r2SCAN meta-GGA predicts that ordered Hf0.5Ti0.5Cr2 (F-43m) (1/1 SL) has an electronic DOS in a window of about ±0.4 eV centered on the Fermi energy of 0.621 states/eV per atom, an arithmetic mean of the Voigt and Reuss shear moduli of 72.89 GPa, a VRH-averaged elastic modulus E of 195.7 GPa, a νH of 0.342, a polycrystalline longitudinal sound velocity of 5.936 km/s and an aggregate shear-wave velocity VS of 2.908 km/s. vdW-DF-C09 gives ZrHfGe2Se8 (I-4) an electronic DOS in a window of about ±0.4 eV centered on the Fermi energy of 0.296 states/eV per atom. HISS gives Cu3FeSe4 (copper iron selenide) (P-43m) an electronic DOS in a window of about ±0.4 eV centered on the Fermi energy of 0.337 states/eV per atom, a spin polarisation in the vicinity of the Fermi level of 81.21 % and a largest local magnetic moment (spin contribution) of 3.632 μ_B. r2SCAN meta-GGA gives MnCoSi (Pnma) an electronic DOS in a window of about ±0.4 eV centered on the Fermi energy of 0.318 states/eV per atom, a spin polarisation in the vicinity of the Fermi level of -11.27 % and a largest local magnetic moment (spin contribution) of 3.439 μ_B. Experiment gives it an ordered moment of 2.6 μB (for Mn, 4.2 K, neutron diffraction). WC predicts that Ba2Cu2BiAs (P-6m2) (1 + 1 superlattice) has an electronic DOS in a window of about ±0.4 eV centered on the Fermi energy of 0.283 states/eV per atom. DFT-LDA gives MgCu2SnTe4 (magnesium copper tin telluride) (P-42m) an electronic DOS in a window of about ±0.4 eV centered on the Fermi energy of 0.250 states/eV per atom. WC gives Fe3Ir (P63/mmc) an electronic DOS in a window of about ±0.4 eV centered on the Fermi energy of 1.290 states/eV per atom. WC predicts that NbCu2Al intermetallic (P4/mmm) has an electronic DOS in a window of about ±0.4 eV centered on the Fermi energy of 0.533 states/eV per atom.